Simulation summary

Q: What does PBEsol give for epsilon-zirconium dihydride (pressure: 10 GPa)?
A: The mean density of states in a window of roughly ±0.2 eV centred on EF is 0.165 states/eV per atom, the mean Fermi speed is 5.042 10⁵ m/s, the elastic constant C11 is 306.0 GPa, the elastic constant C12 is 125.9 GPa, the elastic constant C13 is 146.9 GPa and the elastic constant C33 is 190.2 GPa.

Q: What does r2SCAN give for half-Heusler GaLiSi (constrained to the LiAlSi lattice)?
A: The mean nearest-neighbor separation is 2.559 Å and the mean Ga-site bond distance (CN = 4) is 2.559 Å.

Task: estimate the PBEsol result for sodium telluride [Fm3̄m] (remark: without LO-TO splitting).
Answer: ω_max(Γ) 157 cm⁻¹

Task: estimate the WC+SOC result for antifluorite magnesium stannide [Fm3̄m] (biaxial ε∥ = +3%, (001) plane).
Answer: mean density of states in a window of roughly ±0.2 eV centred on EF 0.108 states/eV per atom

Task: estimate the PBEsol on HSE06 bands+SOC result for GaSrGeH [P3m1] (biaxial ε∥ = +2%, (0001) plane).
Answer: isotropically averaged electron mobility μe at 300 K 232.0 cm²/(V s), electron mobility at 300 K averaged over directions in the strained plane 316.5 cm²/(V s), 300 K electron mobility, perpendicular to the plane of strain 63.08 cm²/(V s), directionally averaged hole mobility at 300 K 409.5 cm²/(V s), ⟨μh⟩ in the strained plane (300 K) 449.6 cm²/(V s) and hole mobility μ⊥ at 300 K (perpendicular to the strain plane) 329.3 cm²/(V s)

Q: What does HSE06 give for B₂NAs [P4̄m2] (uniaxial strain ∥ [110]: +3%)?
A: The calculated electronic band gap is 0.63 eV.

Q: What does r2SCAN give for MoTiN2 [P-6m2]?
A: The lowest optical-branch frequency at the BZ center (negative for an imaginary mode) is 162.6 cm⁻¹, the phonon contribution to the basal-plane electrical resistivity at 300 K is 84.76 μΩ·cm, the ρc (phonon-limited, 300 K) is 131.4 μΩ·cm, the electron-phonon coupling constant λ is 1.168 and the electron MFP at 300 K is 1.518 nm.

Task: estimate the HSE06@PBE result for cubic cadmium fluoride (+2.4% biaxial strain parallel to (001), zero out-of-plane strain).
Answer: calculated direct gap Eg,dir 5.484 eV
Measurements on unstrained CdF2 (Fm-3m) find a smallest direct gap of 8.7 eV.

Q: What does PBEsol give for half-Heusler PtHfGe (biaxial ε∥ = +2%, (110) plane)?
A: The isotropic shear modulus μ (Hill approximation) is 62.24 GPa, the isotropic Young's modulus in the Voigt–Reuss–Hill (VRH) scheme is 163.8 GPa, the total energy per atom referenced to zero strain is 11.51 meV/atom, the average in-plane stress (tensile positive) is 5.051 GPa and the Hill-averaged Poisson ratio is 0.316.

Task: estimate the PBEsol result for SnAl2C2 [P-3m1].
Answer: ΔHf 0.38 eV/atom

Q: What does GW (G₀W₀@PBE) give for B1 calcium sulfide (pressure: 1 GPa)?
A: The calculated direct gap Eg,dir is 4.978 eV.
When CaS (Fm-3m) at ambient pressure is measured, the smallest direct gap is 5.3 eV.

Task: estimate the PBE result for rock salt cesium fluoride [Fm3̄m].
Answer: bulk modulus B0 21 GPa
Experimentally, it has a bulk modulus of 23.89 GPa (NaCl structure, 298 K, from single-crystal elastic constants).

Q: What does GW (G₀W₀@PBE) give for cubic aluminum phosphide (uniaxial strain ∥ [111]: +1%)?
A: The calculated electronic band gap is 2.31 eV.
Experiment gives unstrained AlP (F-43m) a band gap of 2.45 eV (300 K, indirect absorption edge).

Task: estimate the r2SCAN result for KO₃Br [R3m] (biaxial ε∥ = +2.4%, (0001) plane) (remark: doubtful).
Answer: lattice constant c 7.958 Å
When unstrained KO3Br (G0_7 type, R3m) is measured, a = 6.02, c = 8.16 Å.

Q: What does r2SCAN give for La₂Se₂S [P3̄m1]?
A: The mean atomic volume is 28.9 Å3/atom.

Task: estimate the rSCAN result for calcium digermanide [I4/mmm].
Answer: mean density of states in a window of roughly ±0.2 eV centred on EF 0.447 states/eV per atom and mean Fermi speed 5.933 10⁵ m/s